Calculated properties

crystal, symmetry, system, method, result, expt.
Ti₂HfNbRu₄ intermetallic, "P4/mmm, tetragonal", -, r²SCAN, mass per unit volume 10.41 g/cm³; average nearest-neighbor distance ⟨d_NN⟩ 2.707 angstrom; cell parameter a 4.430 angstrom; lattice parameter c 6.268 angstrom; mean bond length between the Hf site and its 8 nearest neighbours 2.727 angstrom, -
Lu₂S₂Se, "Immm, orthorhombic", -, HSE, mass per unit volume 6.289 g/cm³; average nearest-neighbor distance ⟨d_NN⟩ 2.699 angstrom; cell parameter a 3.941 angstrom; unit-cell parameter b 5.288 angstrom; lattice parameter c 12.49 angstrom; mean bond length between the Lu site and its 6 nearest neighbours 2.721 angstrom, -
Na₂RbH₂F, "I4/mmm, tetragonal", -, r²SCAN, mass per unit volume 2.336 g/cm³; average nearest-neighbor distance ⟨d_NN⟩ 2.395 angstrom; cell parameter a 3.763 angstrom; lattice parameter c 15.31 angstrom; mean bond length between the Na site and its 6 nearest neighbours 2.593 angstrom, -
Pb₅Ge₄Si₃, "P3m1, trigonal", -, r²SCAN, mass per unit volume 6.817 g/cm³; average nearest-neighbor distance ⟨d_NN⟩ 2.628 angstrom; cell parameter a 4.037 angstrom; lattice parameter c 24.34 angstrom; mean bond length between the Pb site and its 4 nearest neighbours 2.994 angstrom, -
calcium manganese lead germanide Ca₂Mn₄PbGe₃, "Amm2, orthorhombic", -, GGA-PBEsol, mass per unit volume 6.692 g/cm³; average nearest-neighbor distance ⟨d_NN⟩ 2.563 angstrom; cell parameter a 5.710 angstrom; unit-cell parameter b 5.658 angstrom; lattice parameter c 11.14 angstrom; mean bond length between the Ca site and its 16 nearest neighbours 3.300 angstrom, -
stannite Cu2HgGeTe4, I-42m, -, r²SCAN, mass per unit volume 6.593 g/cm³; average nearest-neighbor distance ⟨d_NN⟩ 2.613 angstrom; cell parameter a 6.187 angstrom; lattice parameter c 11.99 angstrom; mean bond length between the Ge site and its 4 nearest neighbours 2.642 angstrom, "density 6.743 g/cm³ (tetragonal, calculated from X-ray cell), a = 6.11 Å"
BaCdAu₂Ga intermetallic, "I4̄m2, tetragonal", -, r²SCAN, mass per unit volume 9.623 g/cm³; average nearest-neighbor distance ⟨d_NN⟩ 2.904 angstrom; cell parameter a 4.563 angstrom; mean bond length between the Cd site and its 4 nearest neighbours 2.749 angstrom, -
Ti₂NbAl₉ intermetallic, "Fmmm, orthorhombic", -, r²SCAN, mass per unit volume 3.804 g/cm³; average nearest-neighbor distance ⟨d_NN⟩ 2.696 angstrom; cell parameter a 5.411 angstrom; unit-cell parameter b 8.579 angstrom; lattice parameter c 16.23 angstrom; mean bond length between the Nb site and its 12 nearest neighbours 2.822 angstrom, -
magnesium zinc titanium oxide Mg₃ZnTi₂O₈, "R3̄m, rhombohedral", -, r²SCAN, mass per unit volume 4.066 g/cm³; average nearest-neighbor distance ⟨d_NN⟩ 1.909 angstrom; cell parameter a 5.950 angstrom; lattice parameter c 14.46 angstrom; mean bond length between the Ti site and its 4 nearest neighbours 1.839 angstrom, -
Ga₃In₃As₂Sb₄, "P3m1, trigonal", -, r²SCAN, mass per unit volume 5.514 g/cm³; average nearest-neighbor distance ⟨d_NN⟩ 2.637 angstrom; cell parameter a 4.384 angstrom; lattice parameter c 21.54 angstrom; mean bond length between the Ga site and its 4 nearest neighbours 2.641 angstrom, -
Na₃H₂F, "Immm, orthorhombic", -, r²SCAN, mass per unit volume 1.900 g/cm³; average nearest-neighbor distance ⟨d_NN⟩ 2.339 angstrom; cell parameter a 3.336 angstrom; unit-cell parameter b 4.704 angstrom; lattice parameter c 10.02 angstrom; mean bond length between the Na site and its 6 nearest neighbours 2.358 angstrom, -
Pt₅AlGa intermetallic, "P4/mmm, tetragonal", -, r²SCAN, mass per unit volume 16.31 g/cm³; average nearest-neighbor distance ⟨d_NN⟩ 2.607 angstrom; cell parameter a 3.915 angstrom; lattice parameter c 7.122 angstrom; mean bond length between the Ga site and its 8 nearest neighbours 2.551 angstrom, -
lithium niobate-type TiMgO₃, -, -, r²SCAN, mass per unit volume 3.921 g/cm³; average nearest-neighbor distance ⟨d_NN⟩ 1.895 angstrom; cell parameter a 5.067 angstrom; lattice parameter c 13.73 angstrom; mean bond length between the Ti site and its 6 nearest neighbours 1.995 angstrom, "a = 5.077, c = 13.716 Å (LiNbO3-type, quenched from 21 GPa and 1600 °C, measured at ambient pressure, powder X-ray diffraction); TiMgO3 (hexagonal, R-3): density 3.85 g/cm³ (298 K)"
ordered AlAs₀.₅P₀.₅, "C222, orthorhombic", -, r²SCAN, mass per unit volume 3.062 g/cm³; average nearest-neighbor distance ⟨d_NN⟩ 2.397 angstrom; cell parameter a 5.578 angstrom; unit-cell parameter b 16.72 angstrom; lattice parameter c 5.577 angstrom; mean bond length between the P site and its 4 nearest neighbours 2.382 angstrom, -
In₆PSb₂As₃, "C2, monoclinic", -, r²SCAN, mass per unit volume 5.462 g/cm³; average nearest-neighbor distance ⟨d_NN⟩ 2.655 angstrom; cell parameter a 6.228 angstrom; unit-cell parameter b 18.63 angstrom; lattice parameter c 6.226 angstrom; lattice angle β of the conventional cell 90.01 degrees, -
Zr₃AgAu₅Al₃ intermetallic, "Imm2, orthorhombic", -, r²SCAN, mass per unit volume 11.07 g/cm³; average nearest-neighbor distance ⟨d_NN⟩ 2.762 angstrom; cell parameter a 4.657 angstrom; unit-cell parameter b 14.14 angstrom; lattice parameter c 6.590 angstrom; mean bond length between the Ag site and its 14 nearest neighbours 3.031 angstrom, -
In₂S₂Se, "Immm, orthorhombic", -, HSE, mass per unit volume 5.021 g/cm³; average nearest-neighbor distance ⟨d_NN⟩ 2.609 angstrom; cell parameter a 3.809 angstrom; unit-cell parameter b 5.336 angstrom; lattice parameter c 12.13 angstrom; mean bond length between the In site and its 6 nearest neighbours 2.673 angstrom, -
Mg4Nb2Pd3Au3, I4/mmm, -, r²SCAN, mass per unit volume 9.991 g/cm³; average nearest-neighbor distance ⟨d_NN⟩ 2.810 angstrom; cell parameter a 4.140 angstrom; lattice parameter c 23.14 angstrom; average distance from Pd to its 12 nearest neighbors 2.862 angstrom; average distance from Au to its 12 nearest neighbors 2.862 angstrom, -
Hf₃Se₃S₂Te, "P1, triclinic", -, HSE06+D3, mass per unit volume 6.892 g/cm³; average nearest-neighbor distance ⟨d_NN⟩ 2.606 angstrom; cell parameter a 6.451 angstrom; unit-cell parameter b 6.453 angstrom; lattice parameter c 7.387 angstrom; average distance from Se to its 3 nearest neighbors 2.662 angstrom, -
ZnAuCuGeSe₄, "I4̄, tetragonal", -, r²SCAN, mass per unit volume 6.411 g/cm³; average nearest-neighbor distance ⟨d_NN⟩ 2.444 angstrom; cell parameter a 5.693 angstrom; lattice parameter c 11.42 angstrom; mean bond length between the Se site and its 4 nearest neighbours 2.469 angstrom, -
PbGe₃O₈, "R3̄, rhombohedral", -, r²SCAN, mass per unit volume 7.945 g/cm³; average nearest-neighbor distance ⟨d_NN⟩ 1.903 angstrom; cell parameter a 7.141 angstrom; lattice parameter c 7.852 angstrom; average distance from Pb to its 6 nearest neighbors 2.236 angstrom; average distance from Ge to its 6 nearest neighbors 1.924 angstrom, -
calcium gold boride CaAu₃B, "P4mm, tetragonal", -, r²SCAN, mass per unit volume 11.99 g/cm³; average nearest-neighbor distance ⟨d_NN⟩ 2.387 angstrom; cell parameter a 4.384 angstrom; lattice parameter c 4.624 angstrom; first-shell ⟨d⟩ at the Au site 2.243 angstrom, -
rock-salt NaBr, -, uniaxially strained by +1% along [110], r²SCAN, mass per unit volume 3.260 g/cm³; average nearest-neighbor distance ⟨d_NN⟩ 2.962 angstrom; minimum first-shell coordination distance d_min of Na 2.962 angstrom; maximum first-shell Na–neighbour separation r_max 2.975 angstrom; ⟨ε_⊥⟩ -0.274 %, "unstrained NaBr (cubic, Fm-3m): density 3.2 g/cm³ (298 K)"
Nb₃Cu intermetallic, "Pm3̄n, cubic", -, r²SCAN, mass per unit volume 8.568 g/cm³; average nearest-neighbor distance ⟨d_NN⟩ 2.625 angstrom; cell parameter a 5.100 angstrom; mean bond length between the Cu site and its 12 nearest neighbours 2.851 angstrom, -
Nb₆PdAu intermetallic, "Pm3̄, cubic", -, r²SCAN, mass per unit volume 10.21 g/cm³; average nearest-neighbor distance ⟨d_NN⟩ 2.650 angstrom; cell parameter a 5.193 angstrom; average distance from Au to its 12 nearest neighbors 2.910 angstrom; average distance from Pd to its 12 nearest neighbors 2.896 angstrom, -
Al₃In₃N₅As, "P3m1, trigonal", -, r²SCAN, mass per unit volume 5.332 g/cm³; average nearest-neighbor distance ⟨d_NN⟩ 2.023 angstrom; cell parameter a 3.233 angstrom; lattice parameter c 19.63 angstrom; mean bond length between the N site and its 4 nearest neighbours 2.015 angstrom, -
Ta2Ti2VN5, P-6m2, -, r²SCAN, mass per unit volume 9.668 g/cm³; average nearest-neighbor distance ⟨d_NN⟩ 2.145 angstrom; cell parameter a 2.888 angstrom; lattice parameter c 13.76 angstrom; mean bond length between the Ti site and its 6 nearest neighbours 2.152 angstrom, -
Mg₅Y₃ intermetallic, "I4/mmm, tetragonal", -, r²SCAN, mass per unit volume 3.075 g/cm³; average nearest-neighbor distance ⟨d_NN⟩ 3.196 angstrom; cell parameter a 5.236 angstrom; lattice parameter c 15.29 angstrom; first-shell ⟨d⟩ at the Y site 3.425 angstrom, -
FeCo2Ni5, P2/m, -, r²SCAN, mass per unit volume 9.024 g/cm³; average nearest-neighbor distance ⟨d_NN⟩ 2.443 angstrom; cell parameter a 4.935 angstrom; unit-cell parameter b 3.530 angstrom; lattice parameter c 5.448 angstrom; lattice angle β of the conventional cell 115.1 degrees, -
Ba2MgS2BrCl, I4mm, -, r²SCAN, mass per unit volume 3.952 g/cm³; average nearest-neighbor distance ⟨d_NN⟩ 2.808 angstrom; cell parameter a 4.957 angstrom; lattice parameter c 16.36 angstrom; mean Br NN distance 3.140 angstrom; mean Cl NN distance 2.710 angstrom, -
Ba₃P₂O₂Se₆, "P3̄m1, trigonal", -, r²SCAN, mass per unit volume 4.444 g/cm³; average nearest-neighbor distance ⟨d_NN⟩ 2.138 angstrom; cell parameter a 7.276 angstrom; lattice parameter c 7.984 angstrom; first-shell ⟨d⟩ at the Se site 2.212 angstrom, -
sodium tin oxide Na₂Sn₂O₅, "C2/m, monoclinic", -, r²SCAN, mass per unit volume 4.151 g/cm³; average nearest-neighbor distance ⟨d_NN⟩ 2.020 angstrom; cell parameter a 12.34 angstrom; unit-cell parameter b 3.727 angstrom; lattice parameter c 6.346 angstrom; lattice angle β of the conventional cell 94.80 degrees, -